Computed values

With rev-vdW-DF2, we obtain for a (010) film of Ta2AsP (~8 Å thick ({100} of the parent tetragonal lattice), outermost As replaced by Bi) an E_vac − E_F of 4.62 eV.
Calculations on the (001) surface plane of lacunar spinel GaTa4Se8 (d_slab = 10.3 Å) with PBEsol yield an E_vac − E_F of 4.51 eV.
Calculations on the (110) surface of Co2PtAl (Pmmm) (6.4 Å film) with PBEsol yield an E_vac − E_F of 4.98 eV.
With vdW-DF2, we obtain for the (110) surface plane of L10 NiZn (No. 123) (d_slab = 3.8 Å) an E_vac − E_F of 4.24 eV.
In the lab, Mn (I-43m) shows a work function of 3.91 eV (thermionic). With r2SCAN, we obtain for the (111) surface plane of Mn (No. 225) (d_slab = 14.0 Å) (remark: doubtful) an E_vac − E_F of 5.18 eV.
In experiments on Si (Fd-3m), the work function is 4.85 eV (single crystal, (001) face, 2x1 reconstructed clean surface). With r2SCAN, we obtain for the (001) surface of β-tin Si (I41/amd) (9.8 Å film) an E_vac − E_F of 4.34 eV.
Calculations on a Bi-on-W substitution in a sheet of tungsten telluride WTe2 (biaxial strain ε_∥ = -0.75%, Bi doping level 25%) with MS2 yield an E_vac − E_F of 4.47 eV.
With PBEsol, we obtain for the (11-20) surface of LaRu3SiSb (P-6m2) (11.5 Å film) an E_vac − E_F of 4.05 eV.
Measurements on GaN (P63mc) find a work function of 4.1 eV. With LDA, we obtain for the (11-20) surface of GaN (R-3m) (4.7 Å film) an E_vac − E_F of 4.51 eV.
With PBEsol, we obtain for the (100) surface plane of platinum nickel germanide PtNiGe (No. 59) (d_slab = 5.6 Å) an E_vac − E_F of 4.96 eV.
Calculations on the (110) surface of CoPtAgAl (F-43m) (4.3 Å film) with PBEsol yield an E_vac − E_F of 4.69 eV.
Calculations on the (111) surface plane of nickel silicide Ni3Si (No. 221) (d_slab = 10.1 Å) with PBE yield an E_vac − E_F of 4.96 eV.
With PBEsol, we obtain for the (110) surface of C11b Cr2Al (I4/mmm) (6.2 Å film) (remark: doubtful) an E_vac − E_F of 4.95 eV.
With LDA, we obtain for a Sb-on-Te substitution in a sheet of molybdenum telluride MoTe2 (12.5% Sb doping) (remark: doubtful) an E_vac − E_F of 5.02 eV.
Calculations on a sheet of ZrSnSe4 (P2/m) (1 layer) with LDA yield an E_vac − E_F of 6.06 eV.
With rVV10, we obtain for a (11-20) film of calcium nitride Ca2N (around 9 angstroms thick, outermost calcium swapped out for magnesium) an E_vac − E_F of 3.45 eV.
Calculations on the (110) surface plane of Li-Rh-Al compound LiRhAl2 (No. 225) (d_slab = 12.7 Å) with PBE yield an E_vac − E_F of 4.25 eV.
With PBEsol, we obtain for a neutral Ge-on-P antisite in a sheet of MnP2GeSe6 (30-atom cell) an E_vac − E_F of 4.91 eV.
With PW91, we obtain for a (001) film of La-Bi compound LaBi (around 10 angstroms thick, outermost lanthanum swapped out for yttrium) an E_vac − E_F of 4.00 eV.
With LDA, we obtain for the (10-10) surface plane of cobalt nickel silicide CoNiSi4 (No. 166) (d_slab = 6.5 Å) an E_vac − E_F of 4.98 eV.
With LDA, we obtain for a (11-20) film of CoPt (about 8 Å thick ({110} on the underlying cubic axes), with Ir for the outermost Co) an E_vac − E_F of 5.53 eV.
Calculations on the (11-20) surface of HfZrN2 (P-6m2) (4.7 Å film) with revPBE yield an E_vac − E_F of 3.02 eV.
Experiment gives VSe2 (P-3m1) a work function of 5 eV (film, 1 layer, 300 K, synchrotron photoemission). Calculations on a sheet of vanadium selenide VSe2 (No. 164) (3 ML) with r2SCAN+rVV10 yield an E_vac − E_F of 5.21 eV.
Calculations on a (100) film of Ni2GeSi (around 9 angstroms thick, outermost germanium swapped out for palladium) with r2SCAN yield an E_vac − E_F of 4.81 eV.